DFT results

orthorhombic ordered Ge0.625Si0.375O2 (Cmmm, orthorhombic) by a learned potential, at 300 K with vibrations, on a structure that the potential relaxed and DFT didn't -> volume at 300 K from a machine-learned potential including vibrational effects 8.64 Å³ per atom
trirutile Al2TeO6 by a learned potential, at 300 K with vibrations, on a structure that the potential relaxed and DFT didn't -> volume at 300 K from a machine-learned potential including vibrational effects 9.56 Å³ per atom
tetragonal MgAu (I41/amd, tetragonal) by a learned potential, at 300 K with vibrations, on a structure that the potential relaxed and DFT didn't -> volume at 300 K from a machine-learned potential including vibrational effects 17.37 Å³ per atom; vs measured: MgAu (Pm-3m): volume = 17.31 Å³/atom (diffraction)
monoclinic W10O3N15 (Cm, monoclinic) by a learned potential, at 300 K with vibrations, on a structure that the potential relaxed and DFT didn't -> volume at 300 K from a machine-learned potential including vibrational effects 10.31 Å³ per atom